DFT results

Be6ZnS2Se5 (space group #160); GGA-PBEsol; calculated energy band gap 1.59 eV
L12 VPd3, uniaxially strained by +1.5% along [111]; PBEsol+DMFT (remark: not the ground state); calculated energy band gap 0.00 eV
Tl5Br3I2 (space group C2/m); sX-LDA; calculated energy band gap 2.30 eV
PbCu2O3 (space group #10); r2SCAN meta-GGA; calculated energy band gap 0.00 eV
NaCaAs (space group #216); SCAN; calculated energy band gap 2.12 eV
Hg4Br3Cl3I2 (space group Fmm2); GW (G0W0 from r2SCAN); calculated energy band gap 2.54 eV
NaLuO2 (space group I41/amd), on the lattice of NaYO2; DFT-LDA; calculated energy band gap 3.49 eV
HfPtS2Se2 (space group C2/m); vdW-DF-cx; calculated energy band gap 0.16 eV
Ca2ZnWO6 (space group #87); HISS+SOC; calculated energy band gap 5.43 eV
Li2Nb2Se3S (space group #156); DFT-LDA; calculated energy band gap 0.56 eV
NaLiCdO2 (space group C2/m), +0.75% biaxial strain in the (001) plane; DFT-LDA; calculated energy band gap 1.04 eV
TiTaNbIr (space group #216), under biaxial strain of -1.5% in the (001) plane; GGA-PBEsol; calculated energy band gap 0.00 eV
Be3Cd3SeTe5 (space group #156); HSE06 hybrid DFT; calculated energy band gap 1.57 eV
C5N4 (space group #161); r2SCAN50; calculated energy band gap 10.62 eV
Ta2WSi6 (space group #21); HSE06 hybrid DFT; calculated energy band gap 0.00 eV
SrAg2Ga (space group #166), uniaxially strained by +0.8% along [1-100]; OFR2; calculated energy band gap 0.00 eV
Sr2MgSb2 (space group #36); DD-r2SCANH; calculated energy band gap 1.72 eV
Sc2TiGeC (space group #123); GGA-PBEsol; calculated energy band gap 0.00 eV
ilmenite-type ZnSiO3 (space group R-3), -1.5% uniaxial strain along [1-100]; r2SCANh; calculated energy band gap 5.70 eV
B1 yttrium mononitride, under biaxial strain of +1.5% in the (001) plane; HISS; calculated energy band gap 1.56 eV [lab value: unstrained YN (Fm-3m): band gap = 1.5 eV]
Tl2HSeBr (space group #11), (001) plane strained biaxially by +2.4%, remaining dimensions unchanged; r2SCAN meta-GGA; calculated energy band gap 1.95 eV
GeSe (germanium monoselenide) (space group #36); r2SCAN+D3(BJ); calculated energy band gap 0.00 eV [lab value: GeSe (Pnma): band gap = 1.2 eV (optical)]
Ni2AuIn (space group #123); HSE12s; calculated energy band gap 0.00 eV
Sn2Ge3 (space group R-3m); SCAN; calculated energy band gap 0.00 eV